DFT results

Sm5Si3C in P63/mcm
functional: DFT-r2SCAN
real relative permittivity (n² − k²) at 633 nm: 7.4
imaginary part of the dielectric constant at a wavelength of 633 nm: 16

Ag2PO3F in C2/c
functional: DFT-HSE06
calculated lowest direct bandgap: 2.70 eV
calculated band gap including spin-orbit coupling: 2.64 eV

GdTi2O5 in Pbam
functional: r2SCAN+U
B/G: 2.24
longitudinal sound velocity: 6.61 km s⁻¹
sound velocity v_T (shear mode): 3.50 km s⁻¹
average sound velocity: 3.91 km s⁻¹
Debye temperature θ_D: 509 K
κ_L,min: 1.4 W m⁻¹ K⁻¹

CeH2Cl6 in C2/c
functional: r2SCAN+rVV10 shifted to the HSE06 gap
index of refraction at 48° to the a-axis for a wavelength of 589 nm: 1.89
n (E ∥ b, λ = 589 nm): 2.02
refractive index at 589 nm at 38° to the c axis: 2.05

La2Mn3Sn5 in Ibam
functional: DFT-r2SCAN
formation energy: -0.41 eV atom⁻¹

C7H6CoN4 in C2/c
functional: r2SCAN+rVV10
V/N: 11.5 Å3/atom
measured: volume = 12.00 Å³/atom (298 K, diffraction)

2H-WSe2 in P63/mmc
functional: DFT-HSE06
calculated VBM–CBM gap: 1.50 eV
measured: band gap = 1.35 eV (295 K, optical absorption and photoresponse)

In14SnSb in Amm2
functional: DFT-r2SCAN
per-atom electron population of the occupied Sn(5p) states: 2.4
centre of gravity of the occupied Sn 5p states with respect to the Fermi energy: -2.89 eV
per-atom electron population of the occupied Sb(5s) states: 1.6
centre of gravity of the occupied Sb 5s states with respect to the Fermi energy: -8.99 eV
per-atom electron population of the occupied Sb(5p) states: 3.3
centre of gravity of the occupied Sb 5p states with respect to the Fermi energy: -2.76 eV